Calculated properties

- MgZn2In2O6 [R3m], +2.4% biaxial strain parallel to (0001): PBEsol computed minimum direct energy gap 0.855 eV
- AlCu [R-3m]: PBEsol mean density of states in a window of roughly ±0.2 eV centred on E_F 0.343 states/eV per atom
- iron palladium (FePd) [R-3m]: MEAM (force field) compression modulus 169 GPa
- titanium monoarsenide (TiAs) [P63/mmc]: r2SCAN+rVV10 mean density of states in a window of roughly ±0.2 eV centred on E_F 0.468 states/eV per atom
- TiMo [Pm-3m]: PET-OMat-S (machine-learned potential) total-energy difference E − E_C2/m -107.7 meV per atom
- ordered Sn0.25Si0.75 [P-4m2], +2% biaxial strain parallel to (110): GFN1-xTB (tight binding) (remark: without LO-TO splitting) highest-frequency Γ mode without LO–TO splitting 441 cm^-1
- Y2CuO4 [I4/mmm], using the Pr2CuO4 cell parameters: rSCAN (remark: doubtful) mean density of states in a window of roughly ±0.2 eV centred on E_F 0.101 states/eV per atom
- ordered Si0.5Ge0.5 [P3m1], +1.6% biaxial strain parallel to (0001): GFN1-xTB (tight binding) (remark: without LO-TO splitting) highest-frequency Γ mode without LO–TO splitting 408 cm^-1 [measured: Si0.5Ge0.5 (diamond-type random alloy, Fd-3m): highest zone-centre phonon 490 cm⁻¹ (film, 300 K, Raman scattering)]
- TaNbRu6 [P4/mmm], -1.5% uniaxial strain along [100]: PW91 computed VBM–CBM gap 0.00 eV
- HfGeSiO6 [P2]: HSE06 computed VBM–CBM gap 6.25 eV
- HfVN2 [P-6m2], -1.2% biaxial strain parallel to (0001): PBEsol out-of-plane strain normal to (0001) 0.615 %
- B2 RuAl [Pm-3m], +2.4% uniaxial strain along [110], other dimensions held: PET-MAD-S 1.6 (machine-learned potential) (remark: without LO-TO splitting) highest-frequency Γ mode without LO–TO splitting 322 cm^-1
- Ga6PSb5 [Cm]: r2SCAN mean P-site bond distance (CN = 4) 2.455 Å
- InAlZnO4 [R3m], +2% biaxial strain in the (0001) plane: PBE lattice parameter a 3.361 Å, lattice parameter c 25.50 Å, mass density 5.415 g/cm^3, avg. NN distance r_NN 1.970 Å, shortest bond length from Al to its first coordination sphere 1.874 Å, first-shell Al bond distance (max.) 1.940 Å
- HfRhGe [P-62m], -1% biaxial strain parallel to (0001): PBEsol mean density of states in a window of roughly ±0.2 eV centred on E_F 0.591 states/eV per atom, energy difference ΔE with respect to the unstrained lattice 2.402 meV per atom, mean in-plane stress (negative in compression) -2.691 GPa
- ordered Ba0.5Sr0.5TiO3 [Cm], +3% biaxial strain parallel to (001): PBE0 computed VBM–CBM gap 4.56 eV [measured: Ba0.5Sr0.5TiO3 (alloy, Pm-3m): optical gap 3.05 eV (film, spin-coated at 5500 rpm on Si(100), annealed 850 C, reflectance Tauc plot)]
- TiSSe [P3m1], using the HfSSe cell parameters: rVV10 (remark: without LO-TO splitting) highest-frequency Γ mode without LO–TO splitting 282 cm^-1
- Na2Hg2CS [P-6m2]: LDA E_f 0.42 eV/atom
- barium monoferrite (BaFe2S4) [I4/m]: r2SCAN maximum site-projected spin moment 3.245 Bohr magnetons
- Ag2In [Pmm2], +1.2% biaxial strain in the (100) plane: PBE+D3 (remark: doubtful) energy difference ΔE with respect to the unstrained lattice 2.410 meV per atom
- Cu2CdHfO4 [P4mm]: r2SCAN+rVV10 V/N 11.9 A^3/atom
- CdI2-type hafnium(IV) selenide, -0.5% biaxial strain parallel to (0001): PBE+D3(BJ) energy difference ΔE with respect to the unstrained lattice 0.748 meV per atom, mean in-plane stress (negative in compression) -0.722 GPa
- MnFeNi [I4mm]: r2SCAN (remark: not the ground state) mean density of states in a window of roughly ±0.2 eV centred on E_F 0.556 states/eV per atom, mean Fermi velocity ⟨v_F⟩ 4.487 10⁵ m/s, spin polarization around the Fermi energy -32.06 %, maximum site-projected spin moment 3.250 Bohr magnetons
- BaPbSn2O6 [P4/mmm]: TPSS electron band mass 0.24 m₀